Calculations on In4P3As (space group Pmm2) with DFT-r2SCAN (remark: without LO-TO splitting) yield a top zone-centre optical mode of 331 cm^-1.
With DFT (LDA), we obtain for Sb3GaPAs3 (space group Pmm2) (remark: without LO-TO splitting) a top zone-centre optical mode of 301 cm^-1.
Calculations on RhCd2 (space group P4/mmm) (biaxially strained by +1.6% in the (001) plane, cell otherwise fixed) with DFT-PBEsol (remark: without LO-TO splitting) yield a top zone-centre optical mode of 212 cm^-1.
Calculations on In7AlAs3Sb5 (space group P3m1) with PET-OMat-S (machine-learned potential) (remark: without LO-TO splitting) yield a top zone-centre optical mode of 319 cm^-1.
Calculations on B2NP (space group R3m) ((0001) biaxial strain, ε = +0.75%) with GFN1-xTB (tight binding) (remark: without LO-TO splitting) yield a top zone-centre optical mode of 947 cm^-1.
Calculations on CdHgSSe (space group R3m) (under uniaxial strain of -0.5% in the [0001] direction) with Stillinger-Weber (force field) (remark: without LO-TO splitting) yield a top zone-centre optical mode of 345 cm^-1.
With GFN1-xTB (tight binding), we obtain for WTi2Se6 (space group C2/m) (remark: doubtful: it relaxed to a cell whose proportions differ from the given one's by over 8%; without LO-TO splitting) a top zone-centre optical mode of 288 cm^-1.
Calculations on α-BeCl2 (space group Ibam) with DFT (LDA) (remark: without LO-TO splitting) yield a top zone-centre optical mode of 706 cm^-1.
With CHGNet 0.3.0 (machine-learned potential), we obtain for SrCaO2 (space group R-3m) (at 2 GPa) (remark: without LO-TO splitting) a top zone-centre optical mode of 422 cm^-1.
With DFT-PBEsol, we obtain for SiGe (space group P3m1) ((0001) biaxial strain, ε = +2%) (remark: without LO-TO splitting) a top zone-centre optical mode of 468 cm^-1. In experiments on Si0.5Ge0.5 (diamond-type random alloy, Fd-3m), the highest zone-centre phonon is 490 cm⁻¹ (film, 300 K, Raman scattering).
With PW91, we obtain for Sn3Ge (space group P-4m2) ((001) biaxial strain, ε = -2.4%) (remark: without LO-TO splitting) a top zone-centre optical mode of 208 cm^-1.
Calculations on hcp Mg (space group P6_3/mmc) with DFT-PBE (remark: without LO-TO splitting) yield a top zone-centre optical mode of 255 cm^-1. As measured, it has a highest zone-centre phonon of 7.23 THz (hcp, 290 K, Γ3+ mode, from force-constant fit to measured phonon data).
Calculations on K2TaNbO6 (space group Fm-3m) with DFT-r2SCAN (remark: without LO-TO splitting) yield a top zone-centre optical mode of 911 cm^-1.
With DFT (LDA), we obtain for CSiO4 (space group F-43m) (remark: without LO-TO splitting) a top zone-centre optical mode of 1318 cm^-1.
With PET-OMat-S (machine-learned potential), we obtain for Cd6SnSe7 (space group I4/mmm) (remark: without LO-TO splitting) a top zone-centre optical mode of 146 cm^-1.
With SevenNet-0 (machine-learned potential), we obtain for LiPd2Sn2 (space group P4/nmm) (remark: without LO-TO splitting) a top zone-centre optical mode of 206 cm^-1.
Calculations on SnGeSi4 (space group P3m1) with DFT-PBE (remark: without LO-TO splitting) yield a top zone-centre optical mode of 457 cm^-1.
With MACE-MPA-0 (machine-learned potential), we obtain for Sr2HfSnS6 (space group P-3m1) (remark: without LO-TO splitting) a top zone-centre optical mode of 360 cm^-1.
Calculations on B4 MgO with MACE-MPA-0 (machine-learned potential) (remark: without LO-TO splitting) yield a top zone-centre optical mode of 513 cm^-1. In experiments on MgO (rocksalt, Fm-3m), the highest zone-centre phonon is 396 cm⁻¹ (single crystal, 300 K, infrared spectroscopic ellipsometry).
With PET-OMAD-S (machine-learned potential), we obtain for HgZnTe2 (space group R3m) (remark: without LO-TO splitting) a top zone-centre optical mode of 174 cm^-1.
Calculations on LaHg2 (space group P6/mmm) (lattice parameters set to LaGa2 values) with DFT (LDA) (remark: without LO-TO splitting) yield a top zone-centre optical mode of 261 cm^-1.
With rigid-ion Morse (force field), we obtain for ScAlO3 (space group R3c) (remark: without LO-TO splitting) a top zone-centre optical mode of 826 cm^-1.
Calculations on Ga3ScO6 (space group R3) with DFT-PBE (remark: without LO-TO splitting) yield a top zone-centre optical mode of 638 cm^-1.
Calculations on PbZnSeTe (space group R3m) (on the lattice of CdZnSeTe) with SevenNet-0 (machine-learned potential) (remark: without LO-TO splitting) yield a top zone-centre optical mode of 209 cm^-1.